Computed values

Hf6CN2 (P-31m), dilute limit of Pt doping by DFT (r2SCAN) => platinum heat of solution 0.34 eV, heat of solution of platinum at its solubility limit 2.97 eV, ΔV per Pt atom 17.8 Å^3
Y3Ag (Pnma) by DFT (r2SCAN) => atomic volume 29.1 Å³/atom
BiSnSe2I (Pnma) by r2SCAN+rVV10 => bulk elastic modulus 24 GPa
TiTaN (Cmmm), (100)-oriented surface by DFT (r2SCAN) => work function Φ 3.53 eV
BaZnGa3 (I4mm), (110) surface by DFT (r2SCAN) => surface energy 0.86 J/m2
Cu2MnAl Heusler alloy (Fm-3m) by DFT (r2SCAN) => max. atomic moment 3.73 μ_B, net magnetization 0.86 T, modulus of the electron spin polarization P(EF) 9 %, E(lowest non-FM order) − E(FM) 96 meV per magnetic atom [experiment: ordered moment 3.7 μB (for Mn, 77 K, neutron diffraction), saturation magnetisation 0.912 T (0 K)]
Cs3Bi2Br9 (P-3m1) by r2SCAN+rVV10 => enthalpy of formation -1.42 eV atom⁻¹
ZrTaN2 (P4/mmm) by r2SCAN+rVV10 => enthalpy of formation -1.52 eV atom⁻¹
Ba7Bi4O (C2/m) by hybrid DFT (HSE06) => calculated direct band gap 1.38 eV, calculated SOC-corrected band gap 1.08 eV
ordered Hf0.5Zr0.5N (R-3m), (10-14)-oriented surface by DFT (r2SCAN) (remark: on (10−14), O next to Zr, H to N and Zr) => dissociation barrier of adsorbed H2O (r2SCAN) 0.24 eV, transition-state energy ETS for dissociative adsorption of H2O (r²SCAN) -0.46 eV
KNbWO6 (Ima2) by DFT (r2SCAN) => enthalpy of formation -2.60 eV atom⁻¹
Cd3ReO6 (P2_1/c) by DFT (r2SCAN) => max. atomic moment 0.40 μ_B, net magnetization 0.00 T, E(lowest non-FM order) − E(FM) -2 meV per magnetic atom
Ni4Sb3Te5 (R3), (10-11)-oriented surface by RPBE (remark: on the Te side of (10−11), next to Ni and Te) => E_ads(dissociated H2, adjacent fragments, RPBE) 0.91 eV
Nd2Ni11BeGe8 (Amm2), non-spin-polarized by DFT (r2SCAN) => density 8.35 g/cc, N(EF) 0.659 per eV per atom
Ba3NiO4 (R-3) by r2SCAN+U => net spin moment 0.00 Bohr magnetons per atom
Cu2O(SO4) (C2/m) by r2SCAN+U => bulk elastic modulus 82 GPa